First-principles data

formula & space group & case & experiment & functional & remark & result \\
\hline
defect pyrochlore KNbO$_{3}$ & - & - & - & SCAN0 & - & computed largest gap near E$_{F}$ 5.596 eV; computed highest occupied to lowest unoccupied eigenvalue gap 5.596 eV \\
ScNbO$_{4}$ & C2/m, #12 & Al at the Sc position, 1 in every 6 substituted & ScNbO4 (P2/c): optical gap = 4.8 eV (from a fit with excitons, not a Tauc plot, at room temperature, by diffuse reflectance, on a powder) & DD-r2SCANH & - & computed largest gap near E$_{F}$ 5.912 eV; computed highest occupied to lowest unoccupied eigenvalue gap 5.912 eV \\
ZnReF$_{6}$ & R$\bar{3}$, #148 & - & - & PBE0 & doubtful & computed largest gap near E$_{F}$ 4.850 eV \\
Cs$_{2}$SrMgBi$_{2}$ & P$\bar{4}$m2, #115 & neutral Cs-site vacancy, simulation box of 24 atoms & - & HSE06 hybrid DFT & doubtful: the k-mesh, or the interpolation on it, may be too coarse & computed largest gap near E$_{F}$ 0.806 eV; computed highest occupied to lowest unoccupied eigenvalue gap 0.060 eV \\